Calculated properties

formula, space group, system, theory, result, experiment
Sc6SnGeS4, C2/m, +1% uniaxial strain along [010], HSE06, computed band gap 0.00 eV, -
Ir2RhSe8, P-1, -, rSCAN, density of states within about 0.4 eV of the Fermi level 0.349 states/eV per atom, -
CH3Cl3Sn, Pnma, -, r²SCAN+D3(BJ), volume 19.5 Å³ per atom, "volume 20.38 Å³/atom (293 K, diffraction)"
HfZrAg, I4mm, -, PBEsol, elastic constant C13 104.8 GPa; elastic constant C33 152.1 GPa; elastic constant C44 74.14 GPa; Poisson's ratio (Hill average) 0.317; longitudinal speed of sound in a polycrystal 4.231 km/s; transverse speed of sound in a polycrystal 2.189 km/s, -